Calculated properties

We ran HSE06 on a (010)-cut slab of PtPd₄Bi (about 8 Å thick, orientation given in the ordered crystal's axes, with nickel in place of the outermost palladium) and found that its calculated band gap is 0.0 eV. When the (010) Bi₃AsSe₂ surface (space group C2/c) (d_slab = 13.8 Å) is calculated with PBEsol, the calculated band gap is 0.0 eV. We ran HSE06 on the (010) SrMn₂F₆ surface (space group C2/m) (d_slab = 6.1 Å) (remark: not the ground state) and found that its calculated band gap is 4.4 eV. We ran HISS on the (0001) YLuO₃ surface (space group R3̄) (d_slab = 9.9 Å) and found that its calculated band gap is 4.1 eV. When Zr₄PtGa₃ (space group P4/mmm) is calculated with r²SCAN, the calculated band gap is 0.0 eV. We ran r²SCAN on the (112̄0) Hf₄ZnInC₂ surface (space group P6̄m2) (d_slab = 8.2 Å) and found that its calculated band gap is 0.0 eV. When the (010) In₂Al surface (space group Fddd) (d_slab = 4.8 Å) is calculated with r²SCAN, the calculated band gap is 0.0 eV. We ran HSE06 on the (001) Sc₆MnGa₅ surface (space group Immm) (d_slab = 13.9 Å) and found that its calculated band gap is 0.0 eV. When Ge2Sb2SeTe4 (alloy, R-3m) is measured, the band gap is 0.59 eV (film, FTIR reflectance and ellipsometry). We ran HSEsol on the (010) Ge₂Sb₂SeTe₄ surface (space group Cm) (d_slab = 8.9 Å) and found that its calculated band gap is 0.5 eV. When Ir3PtAl4 (space group P4/mmm) is calculated with PBEsol, the calculated band gap is 0.0 eV. When the (110) InGaAsSb surface (space group P4mm) (d_slab = 8.1 Å) is calculated with r²SCAN+SOC, the calculated band gap is 0.0 eV. In the lab, BaZrO3 (cubic perovskite, Pm-3m) shows a band gap of 5.3 eV. We ran HSE06 on BaZrO₃ (space group Imma) and found that its calculated band gap is 4.8 eV. When Sc2GeN (space group P63/mmc) is calculated with LDA, the calculated band gap is 0.0 eV. When the (110) WCr surface (space group Pm3̄m) (d_slab = 10.6 Å) is calculated with v2-sregTM, the calculated band gap is 0.0 eV. In experiments on bulk SnS (phase not stated), the band gap is 1.1 eV (indirect, bulk). When the (001) SnS surface (space group P2₁2₁2₁) (d_slab = 8.3 Å) is calculated with r²SCAN, the calculated band gap is 1.5 eV. When a nanosheet of VPtSe₃Te (space group Pm) (2 ML) is calculated with r²SCAN+D3(BJ), the calculated band gap is 0.0 eV. Measurements on TiO2 (TiO2(B)) find a band gap of 3.0 eV (n-type). When the (100) ramsdellite-type TiO₂ surface (d_slab = 4.7 Å) is calculated with PBEsol, the calculated band gap is 3.3 eV. We ran HISS on the (100) surface of KHSe3 (space group P-1) (12.6 Å film) and found that its calculated band gap is 2.2 eV. When the (001) V₄Al₅ surface (space group I4/mmm) (d_slab = 5.3 Å) is calculated with HSE06, the calculated band gap is 0.0 eV. We ran HSEsol on the (010) KHO surface (space group P2₁/c) (d_slab = 3.9 Å) and found that its calculated band gap is 4.4 eV. In the lab, CsPbCl2Br (alloy, Pnma) shows a band gap of 2.88 eV. We ran N12-SX on CsPbCl₂Br (space group P4/mbm) and found that its calculated band gap is 2.9 eV. When bulk MgF2 (P42/mnm) is measured, the band gap is 12.2 eV. When the (110) surface plane of sellaite (MgF₂) (d_slab = 13.1 Å) is calculated with HSE06, the calculated band gap is 8.3 eV. When Au2Ag (space group Pnma) is calculated with HSE06, the calculated band gap is 0.0 eV. We ran PBEsol on the (010) surface of PtGeSb (space group P21/c) (12.9 Å film) and found that its calculated band gap is 0.0 eV. We ran HSE06 on the (101) surface of Hf4InSn (space group P4/mcc) (6.5 Å film) and found that its calculated band gap is 0.0 eV. We ran r²SCAN+D3(BJ) on a sheet of InSb2Se (space group R3m) (2 layers) and found that its calculated band gap is 0.0 eV. When the (101̄0) GaBiTe₂ surface (space group R3̄m) (d_slab = 7.6 Å) is calculated with r²SCAN, the calculated band gap is 0.6 eV. When the (100) HfAgGe₂ surface (space group P4/nmm) (d_slab = 3.8 Å) is calculated with r²SCAN, the calculated band gap is 0.0 eV. We ran HSE06 on the (110) W₈Mo surface (space group I4/mmm) (d_slab = 20.0 Å) and found that its calculated band gap is 0.0 eV. When the (110) MgYCu₂ surface (space group Fm3̄m) (d_slab = 9.3 Å) is calculated with HSE06, the calculated band gap is 0.0 eV. When SiS2 (space group C2/c) is calculated with HSE06+D3(BJ), the calculated band gap is 3.8 eV. We ran r²SCAN on the (001) Ti₃MoPt surface (space group Cmcm) (d_slab = 4.4 Å) and found that its calculated band gap is 0.0 eV.